crystal  space group  case  theory  remark  result  measured
Ta33Ni7Si8  I422  -  r²SCAN  -  bulk modulus 223 GPa  -
tetragonal B14As3P11  P-4m2, #115  hydrogen interstitial  r2SCAN+rVV10, against HSE06's band edges  -  defect's deepest level, from the nearer band edge 0.68 eV; defect's donor level, below the conduction-band bottom 0.68 eV; defect's acceptor level, above the valence-band top 0.90 eV; formation energy of interstitial H⁺ at the valence-band top 2.51 eV  -
Al3BC  P63mc  -  r²SCAN  -  bulk modulus 150 GPa  -
triclinic Ca3TaF11  P-1, #2  -  r2SCAN+rVV10  -  density 4.59 g/cm³; energy above competing phases 39 meV/atom; cohesive energy 5.60 eV/atom  -
orthorhombic RbSiTe2  Fmm2, #42  -  r²SCAN  -  calculated band gap 1.78 eV  -
magnetoplumbite-type lead hexaaluminate  -  neutral oxygen-site vacancy  r²SCAN  -  change of the net moment by a vacancy 0.00 μB  -
LiMn2As  P-4m2  -  r²SCAN  -  volume 14.9 Å³/atom  -
La6(NH2)2As5  P21/c  -  r2SCAN+D4  -  volume 22.1 Å³/atom  -
wolframite-type gallium orthoniobate  -  (011) face  r²SCAN  -  surface energy 1.09 J/m2  -
CdCN2  I-42d  -  r²SCAN  -  volume 16.7 Å³/atom  CdCN2 (R-3m): volume 13.10 Å³/atom (diffraction)
CaLu2Rh2GeSi2  Cmcm  -  r²SCAN  -  volume 19.2 Å³/atom  -
monoclinic K17CuC18O18N18  C2, #5  -  r²SCAN  -  density 2.42 g/cm³; energy above competing phases 20 meV/atom; cohesive energy 5.14 eV/atom  -
AgAsSe2  P-1  -  r2SCAN+rVV10  -  shear modulus 11 GPa; Young's modulus 28 GPa  -
hexagonal MgPt2Si  P63/mmc, #194  (0001) face  r²SCAN  -  surface energy 1.37 J/m2  -
HfTi2Al  I4/mmm  -  r²SCAN  -  density 6.97 g/cm³; energy above competing phases 60 meV/atom; cohesive energy 5.05 eV/atom; states at Fermi level 1.07 per eV per atom  -
rhombohedral Ca3Sc4O9  R3, #146  -  r²SCAN  -  magnetic moment 0.00 μB/atom  -
monoclinic Cs3AlP2  C2/m, #12  -  HSE  -  calculated least direct gap 1.90 eV  -
rhombohedral LiSbS2  R-3, #148  -  HSE  -  volume 22.2 Å³/atom  -
tetragonal Zr3Ge2As  I-4m2, #119  -  r²SCAN  -  bulk modulus 124 GPa  -
cubic Fe2Pd6B  Fm-3m, #225  -  r²SCAN  -  density 10.06 g/cm³; energy above competing phases 34 meV/atom; cohesive energy 4.63 eV/atom; states at Fermi level 0.29 per eV per atom  -
BaCd2BeO4  I-42m  -  HSE  -  calculated band gap 2.52 eV  -
tetragonal LiBaCuSiTe4  I-4, #82  -  HSEsol  -  magnetic moment 0.00 μB/atom  -
monoclinic NiCu16ZnGe6  Pm, #6  (001) face  r²SCAN  on the NiCu2Ge3 side of (001), with the saddle 0.09 eV below the gas  barrier to splitting gaseous H2 in r2SCAN 0 eV  -
tetragonal K2HgSnS4  I-42m, #121  (110) face  r2SCAN+rVV10  -  surface energy 0.33 J/m2  -
double perovskite La2MgMnO6  -  (100) face  r2SCAN+U  -  surface energy 1.49 J/m2  -
B4AsP3  Pmn21  (110) surface  r²SCAN  -  surface energy 1.58 J/m2  -
monoclinic In3Ti8O17  C2/m, #12  -  r²SCAN  -  density 4.56 g/cm³; energy above competing phases 78 meV/atom; cohesive energy 6.20 eV/atom; states at Fermi level 0.17 per eV per atom  -
AgRh2Se4  C2/m  -  r2SCAN+rVV10  -  volume 19.2 Å³/atom  -
monoclinic BaBi2Ru8O24  P21/m, #11  -  r2SCAN+rVV10  -  magnetic moment 0.00 μB/atom  -
orthorhombic lutetium orthoaluminate  Pnma, #62  -  HSE  -  calculated least direct gap 7.76 eV; calculated band gap with spin-orbit coupling 7.72 eV  -
hexagonal KLi5Nb6O12  P63/mmc, #194  -  r²SCAN  -  volume 10.0 Å³/atom  -
rhombohedral PaCo4Sn  R3m, #160  -  r²SCAN  -  formation energy -0.06 eV/atom  -